| Formula | Space group | Theory | Remark | Result | experiment |
|---|---|---|---|---|---|
| Ba2Ag(PO4)2 | C2/m | DFT-r2SCAN | - | highest magnetic moment on any atom 0.44 μ_B; magnetisation μ0M 0.00 T; ferromagnetic stabilization energy relative to the lowest competing magnetic order -41 meV per magnetic atom | - |
| La3Ce4Th4 | I4/mmm | DFT-r2SCAN | - | highest magnetic moment on any atom 1.07 μ_B; magnetisation μ0M 0.00 T; abs(P(EF)) 0.0 %; ferromagnetic stabilization energy relative to the lowest competing magnetic order -19 meV per magnetic atom | - |
| Sr2UZrO6 | P21/c | r2SCAN+U | the magnetic order is undecided | highest magnetic moment on any atom 1.66 μ_B; magnetisation μ0M 0.00 T; ferromagnetic stabilization energy relative to the lowest competing magnetic order 0.0 meV per magnetic atom | - |
| IrVF6 | Fm-3m | DFT-r2SCAN | the magnetic order is undecided | highest magnetic moment on any atom 1.54 μ_B; magnetisation μ0M 0.19 T | - |
| VTcOF5 | P2/c | r2SCAN+U | - | highest magnetic moment on any atom 1.52 μ_B; magnetisation μ0M 0.00 T; ferromagnetic stabilization energy relative to the lowest competing magnetic order -144 meV per magnetic atom | - |
| K3Fe2Ge2S8 | P-1 | DFT-r2SCAN | - | highest magnetic moment on any atom 3.32 μ_B; magnetisation μ0M 0.00 T; abs(P(EF)) 0.0 %; ferromagnetic stabilization energy relative to the lowest competing magnetic order -96 meV per magnetic atom | - |
| CrMnPt2 | P4/mmm | DFT-r2SCAN | - | highest magnetic moment on any atom 3.91 μ_B; magnetisation μ0M 0.15 T; abs(P(EF)) 61 %; ferromagnetic stabilization energy relative to the lowest competing magnetic order -398 meV per magnetic atom | - |
| TiFe2Co5 | I4/mmm | DFT-r2SCAN | - | highest magnetic moment on any atom 3.04 μ_B; magnetisation μ0M 1.69 T; abs(P(EF)) 74 %; ferromagnetic stabilization energy relative to the lowest competing magnetic order 133.2 meV per magnetic atom | - |
| VMo3O6 | Pc | r2SCAN+U | - | highest magnetic moment on any atom 1.69 μ_B; magnetisation μ0M 0.10 T; ferromagnetic stabilization energy relative to the lowest competing magnetic order -155 meV per magnetic atom | - |
| Ni2ScRuO6 | R3 | r2SCAN+U | - | highest magnetic moment on any atom 1.66 μ_B; ferromagnetic stabilization energy relative to the lowest competing magnetic order -83 meV per magnetic atom | - |
| K3Mn2P2F | I4/mmm | DFT-r2SCAN | - | highest magnetic moment on any atom 3.84 μ_B; magnetisation μ0M 0.00 T; ferromagnetic stabilization energy relative to the lowest competing magnetic order -493 meV per magnetic atom | - |
| Na5Cu3O6 | C2 | DFT-r2SCAN | - | highest magnetic moment on any atom 0.57 μ_B; magnetisation μ0M 0.00 T; ferromagnetic stabilization energy relative to the lowest competing magnetic order -2 meV per magnetic atom | - |
| EuCuOSe | P4/nmm | DFT-r2SCAN | the magnetic order is undecided | highest magnetic moment on any atom 6.14 μ_B; magnetisation μ0M 1.02 T; abs(P(EF)) 70 %; ferromagnetic stabilization energy relative to the lowest competing magnetic order 3 meV per magnetic atom | - |
| CePd6Bi | Fm-3m | DFT-PBE | - | highest magnetic moment on any atom 0.42 μ_B; magnetisation μ0M 0.03 T; abs(P(EF)) 62 %; ferromagnetic stabilization energy relative to the lowest competing magnetic order 4 meV per magnetic atom | - |
| Ni3Ge | I4/mmm | DFT-r2SCAN | the magnetic order is undecided | highest magnetic moment on any atom 0.32 μ_B; magnetisation μ0M 0.18 T; abs(P(EF)) 61 %; ferromagnetic stabilization energy relative to the lowest competing magnetic order 3 meV per magnetic atom | - |
| Fe5Co8Ge3 | Pm-3m | DFT-r2SCAN | - | highest magnetic moment on any atom 3.19 μ_B; magnetisation μ0M 1.75 T; abs(P(EF)) 64 %; ferromagnetic stabilization energy relative to the lowest competing magnetic order 124 meV per magnetic atom | - |
| copper titanate | Cc | r2SCANh | - | highest magnetic moment on any atom 0.71 μ_B; magnetisation μ0M 0.00 T; ferromagnetic stabilization energy relative to the lowest competing magnetic order -7 meV per magnetic atom | - |
| Au2ReCl6 | I4/m | r2SCAN+rVV10 | - | highest magnetic moment on any atom 1.70 μ_B; magnetisation μ0M 0.00 T; ferromagnetic stabilization energy relative to the lowest competing magnetic order -14 meV per magnetic atom | - |
| NaLa4NiO8 | C2/m | r2SCAN+U | - | highest magnetic moment on any atom 0.90 μ_B; magnetisation μ0M 0.00 T; ferromagnetic stabilization energy relative to the lowest competing magnetic order -1 meV per magnetic atom | - |
| NiHfF6 | Fm-3m | r2SCAN+U | - | highest magnetic moment on any atom 1.77 μ_B; magnetisation μ0M 0.00 T; ferromagnetic stabilization energy relative to the lowest competing magnetic order -2 meV per magnetic atom | - |
| CsRu(AsO4)2 | C2/m | DFT-r2SCAN | - | highest magnetic moment on any atom 1.51 μ_B; magnetisation μ0M 0.00 T; ferromagnetic stabilization energy relative to the lowest competing magnetic order -52.6 meV per magnetic atom | - |
| manganese sesquioxide | Pca21 | r2SCAN+U | - | highest magnetic moment on any atom 3.41 μ_B; magnetisation μ0M 0.00 T; ferromagnetic stabilization energy relative to the lowest competing magnetic order -10 meV per magnetic atom | Mn2O3 (Pbca): ordered moment 3.1 μB (for Mn, 2 K, neutron powder diffraction) |
| Li5CuBeO3(O2)4 | Cm | DFT-PBE | - | highest magnetic moment on any atom 0.34 μ_B; magnetisation μ0M 0.01 T; abs(P(EF)) 14 %; ferromagnetic stabilization energy relative to the lowest competing magnetic order -3 meV per magnetic atom | - |
| Na4Mn4P3N | P4mm | DFT-r2SCAN | - | highest magnetic moment on any atom 3.41 μ_B; magnetisation μ0M 0.00 T; ferromagnetic stabilization energy relative to the lowest competing magnetic order -588 meV per magnetic atom | - |